First-principles data

Calculations on In1 La2 Pt4 Sn3 (P-4m2, no. 115) with MS2 (remark: doubtful) yield a density of states within about 0.2 eV of the Fermi level of 0.513 states/eV per atom.
With PBEsol, we obtain for hcp Ni (P63/mmc) a density of states within about 0.2 eV of the Fermi level of 2.007 states/eV per atom, a mean Fermi velocity of 1.949 10⁵ m/s, a spin polarisation near the Fermi level of -83.11 % and a largest spin moment on one atom of 0.599 μB. Experimentally, Ni (Fm-3m) has an ordered moment of 0.6 μB (for Ni, reduced to saturation at 0 K).
With LDA, we obtain for Fe4 Pd1 Pt1 (F-43m, no. 216) (ε_[001] = +1%, uniaxial) a density of states within about 0.2 eV of the Fermi level of 0.795 states/eV per atom, a spin polarisation near the Fermi level of -4.43 %, a largest spin moment on one atom of 2.175 μB, an energy relative to the unstrained cell of 0.786 meV/atom and a uniaxial stress, positive in tension of 2.350 GPa.
Calculations on Ca1 Ga6 Ni1 (P4/mmm, no. 123) with r²SCAN yield a density of states within about 0.2 eV of the Fermi level of 0.252 states/eV per atom, a shear modulus (Hill average) of 36.26 GPa, a Young's modulus (Hill average) of 94.41 GPa, an elastic constant C11 of 137.4 GPa, an elastic constant C12 of 30.37 GPa and an elastic constant C13 of 62.12 GPa.
With HSE06, we obtain for Ag2 Ga1 Pd1 Sc4 (R-3m, no. 166) a density of states within about 0.2 eV of the Fermi level of 0.593 states/eV per atom.
Calculations on SnSeTe (P3m1) (on the lattice of PtSeTe) with r2SCAN+rVV10 yield a density of states within about 0.2 eV of the Fermi level of 0.362 states/eV per atom and a mean Fermi velocity of 8.427 10⁵ m/s.
With PBEsol, we obtain for ordered HgGe0.5Si0.5As2 (I-42m, no. 121) (in the unit cell of Hg2SnSiAs4) a density of states within about 0.2 eV of the Fermi level of 0.266 states/eV per atom.
With vdW-DF2, we obtain for Mo4 Ta2 Ti1 (C2/m, no. 12) a density of states within about 0.2 eV of the Fermi level of 0.740 states/eV per atom.